Computed values

Task: estimate the PET-OMat-S (machine-learned potential) result for LaSc$_{2}$In$_{2}$N$_{5}$ (Imm2).
Answer: lowest q = 0 optical phonon frequency ν$_{opt}$ (minus sign if imaginary) -142.0 1/cm

Q: What does PBEsol+SOC give for Sc2CF2 (P-3m1)?
A: The effective mass of electrons is 0.59 m₀.

Task: estimate the GGA-PBEsol result for B2 RuAl.
Answer: atomic volume 13 A^3/atom
In experiments on it, the volume is 13.39 Å³/atom (diffraction).

Task: estimate the HSE06+BSE result for β-SrBr$_{2}$.
Answer: 589 nm refractive index with excitonic contributions included 1.998

Task: estimate the CAM-B3LYP result for PbRuTeO6 (P312) (at 5 GPa).
Answer: largest atomic spin magnetic moment 1.325 μ_B

Q: What does SCAN+rVV10 give for LaRhAs (I41md)?
A: The density of states within about 0.2 eV of the Fermi energy is 0.528 states/eV per atom.

Task: estimate the r2SCAN meta-GGA result for CaAl$_{4}$As$_{4}$Se (R3m).
Answer: calculated energy gap 1.6 eV

Task: estimate the HISS result for ordered Ge$_{0.2}$Sn$_{0.8}$Se$_{0.2}$Te$_{0.8}$ (I4mm).
Answer: calculated smallest direct gap 0.632 eV and harmonic mean of the directional hole effective masses 0.098 m₀

Q: What does r2SCAN meta-GGA give for EuZn$_{3}$In (I4mm)?
A: The atomic volume is 21 A^3/atom.

Q: What does r2SCAN meta-GGA give for CaScAg$_{2}$Pb$_{2}$ (P$\bar{3}$m1)?
A: The density of states within about 0.2 eV of the Fermi energy is 0.460 states/eV per atom.

Task: estimate the HSE06 hybrid DFT result for Zr$_{3}$NbPd$_{8}$ (C2/m).
Answer: atomic volume 17 A^3/atom

Task: estimate the PET-OMat-S (machine-learned potential) result for LiMgGaO$_{3}$ (Imm2) (remark: without LO-TO splitting).
Answer: top zone-centre optical mode 558 1/cm

Q: What does GGA-PBEsol give for NaCuC$_{2}$ (P4/mmm) (uniaxial [100] strain of +1%)?
A: The calculated energy gap is 0.9 eV.

Task: estimate the HSE06+BSE result for BaCa$_{2}$SeO$_{6}$ (R$\bar{3}$).
Answer: E$_{b}$^exc of the direct-exciton ground state 1.780 eV, E$_{opt}$ (first bright exciton) 4.159 eV and 589 nm refractive index with excitonic contributions included 1.935

Q: What does HSE06 hybrid DFT give for SrPd$_{2}$As$_{2}$ (I4/mmm)?
A: The lowest q = 0 optical phonon frequency ν$_{opt}$ (minus sign if imaginary) is 37.10 1/cm.

Q: What does GGA-PBEsol give for CaIrO3-type MgSiO$_{3}$?
A: The lattice parameter a is 2.693 angstrom, the unit-cell parameter b is 9.107 angstrom, the c-axis length is 6.666 angstrom, the D$_{calc}$ is 4.078 g/cm3, the mean NN distance is 1.849 angstrom and the mean nearest-neighbour (NN) distance of silicon for a coordination number of 6 is 1.807 angstrom.
Experiment gives MgSiO3 (enstatite, orthorhombic, Pbca) a density of 3.2 g/cm³.

Q: What does r2SCAN meta-GGA give for Mg$_{2}$PtAg (Fm$\bar{3}$m)?
A: The atomic volume is 17 A^3/atom.

Q: What does GGA-PBEsol give for K$_{2}$H$_{2}$S (C2/c)?
A: The atomic volume is 20 A^3/atom.

Q: What does MACE-MPA-0+D3(BJ) (machine-learned potential) give for Li$_{2}$ScBS$_{4}$ (I$\bar{4}$)?
A: The atomic volume is 18 A^3/atom.

Q: What does mTASK give for ordered BeSiP$_{1.5}$As$_{0.5}$ (C2)?
A: The harmonic mean of the directional hole effective masses is 0.292 m₀.

Q: What does WC give for RbPtO$_{6}$I (P312)?
A: The calculated energy gap is 1.2 eV.

Task: estimate the r2SCAN meta-GGA result for Ba$_{2}$PdAuP$_{2}$ (P$\bar{6}$m2).
Answer: polycrystalline shear modulus in the Voigt-Reuss-Hill approximation 35.58 GPa, isotropic Young's modulus in the Voigt–Reuss–Hill (VRH) scheme 91.04 GPa, elastic modulus C$_{11}$ 131.6 GPa, elastic modulus C$_{12}$ 58.72 GPa, elastic modulus C$_{13}$ 35.27 GPa and elastic modulus C$_{33}$ 106.3 GPa

Q: What does r2SCAN meta-GGA give for Mn2FeHf3Sb6 (P-31m)?
A: The atomic volume is 23 A^3/atom.

Q: What does DFT-LDA give for MgZrIrGa (F-43m) (remark: doubtful)?
A: The average ε$_{∞}$ is 19.82 and the long-wavelength index of refraction (isotropic average) is 4.452.